{"formula": "Zr4Ti4Ag3Hg", "sg": "I4mm", "xc": "AM05", "remark": "doubtful: it includes the strain energy of another functional's geometry", "formation energy [eV/atom]": -0.1}
{"formula": "Li4OBr2", "sg": "I4/mmm", "case": "+2% biaxial strain in the (110) plane", "xc": "DFT-r2SCAN", "direction-averaged in-plane stress σip (positive for tension) [GPa]": 1.363}
{"formula": "HgMg2SSe2", "sg": "Cmc21, orthorhombic", "xc": "DFT-r2SCAN", "V/N [Å^3/atom]": 26}
{"formula": "Sr2Cr3As2O2", "sg": "I4/mmm", "case": "spins ferromagnetic", "xc": "vdW-DF-cx", "net spin moment [μ_B/atom]": 0.8}
{"formula": "In5SbAs4", "sg": "I4/mmm", "case": "at 0.5 GPa", "xc": "DFT-HSE06", "electronic density of states near the Fermi level (within about 0.2 eV) [states/eV per atom]": 0.446}
{"formula": "NbRh3", "sg": "P63/mmc", "measured": "NbRh3 (Pm-3m): volume = 14.43 Å³/atom (diffraction)", "xc": "DFT-PBEsol", "V/N [Å^3/atom]": 14}
{"formula": "SnCdSTe", "sg": "P4/mmm, tetragonal", "case": "at p = 2 GPa", "xc": "DFT-PBEsol", "electronic density of states near the Fermi level (within about 0.2 eV) [states/eV per atom]": 0.175, "average Fermi velocity [10⁵ m/s]": 8.007}
{"formula": "PbTl2HgBr4", "sg": "C2/m, monoclinic", "case": "-1% equibiaxial strain in (100)", "xc": "WC", "harmonic mean of the directional hole effective masses [m₀]": 0.459}
{"formula": "HgCa2O3", "sg": "Immm, orthorhombic", "xc": "r2SCAN+D3(BJ)", "formation energy [eV/atom]": -2.3}
{"formula": "C2H3As", "sg": "Cmc21, orthorhombic", "xc": "PET-MAD-S 1.6+D3(BJ) (machine-learned potential)", "V/N [Å^3/atom]": 14}
{"formula": "Pd7Al", "sg": "Fm-3m", "xc": "OFR2", "V/N [Å^3/atom]": 14}
{"formula": "ScFeC2", "sg": "Amm2", "case": "-0.8% biaxial strain in the (001) plane", "xc": "DFT (LDA)", "electronic density of states near the Fermi level (within about 0.2 eV) [states/eV per atom]": 0.619, "average Fermi velocity [10⁵ m/s]": 2.310, "spin polarisation of the electronic states near the Fermi level [%]": -17.56, "maximum atom-resolved spin moment [μ_B]": 0.544, "orbital part of the moment on the most strongly magnetic element [μ_B]": 0.017, "strain energy Es [meV atom⁻¹]": 1.277}